[r²SCAN] B2 LuMg [Pm-3m]: average volume per atom = 25.7 Å³/atom; vs measured: volume 25.89 Å³/atom (diffraction)
[r²SCAN] GdTiSi [P4/nmm]: average volume per atom = 21.0 Å³/atom
[r²SCAN] SrFe3O6 [C2/m]: average volume per atom = 13.5 Å³/atom
[PBEsol] TiWP [Pnma, #62]: average volume per atom = 14.3 Å³/atom
[r2SCAN+rVV10] Li2Au2I5Br3 [P1, #1], no spin: average volume per atom = 30.6 Å³/atom
[PBE] TlPrTe2 [R-3m, #166]: average volume per atom = 37.6 Å³/atom
[HSE06] BaRu2O6 [P-31m, #162]: average volume per atom = 14.8 Å³/atom
[PBE] LiMnSnO4 [Imma, #74]: average volume per atom = 11.9 Å³/atom
[PBE] La3Au4Ge4 [Immm, #71], no spin: average volume per atom = 22.5 Å³/atom
[PBE] C11b Cr2Al: average volume per atom = 12.8 Å³/atom
[r²SCAN] Li3MnRhO5 [C2/m, #12]: average volume per atom = 8.7 Å³/atom
[r2SCAN+U] Ni2ScRuO6 [R3, #146]: average volume per atom = 10.5 Å³/atom
[r²SCAN] LiZnAl4As5 [I-4, #82]: average volume per atom = 21.3 Å³/atom
[r2SCAN+D4] trichloroisocyanuric acid [R32, #155]: average volume per atom = 16.9 Å³/atom
[r2SCAN+rVV10] Rb2OsCl6 [I4/mmm, #139]: average volume per atom = 26.5 Å³/atom
[r²SCAN] K2Li4Te3 [P4/nmm, #129]: average volume per atom = 27.7 Å³/atom
[r2SCAN+rVV10] Nb9Se [C2/m, #12]: average volume per atom = 17.8 Å³/atom
[r²SCAN] CrVO4-type iron phosphate: average volume per atom = 10.8 Å³/atom; vs measured: FePO4 (P3121): volume 13.66 Å³/atom (293 K, diffraction)
[r2SCAN+rVV10] YGeSi [Cmcm, #63]: average volume per atom = 20.6 Å³/atom
[r²SCAN] UNiSi [Pnma]: average volume per atom = 16.8 Å³/atom
[r2SCAN+rVV10] Cs3(OH)3·2H2O [Pm]: average volume per atom = 13.7 Å³/atom
[r²SCAN] Ruddlesden-Popper Sr3Mn2O7: average volume per atom = 12.0 Å³/atom
[r2SCAN+rVV10] CsAsCl4 [P-1, #2]: average volume per atom = 30.4 Å³/atom
[r2SCAN+rVV10] BaSiOS2 [Ama2, #40]: average volume per atom = 23.6 Å³/atom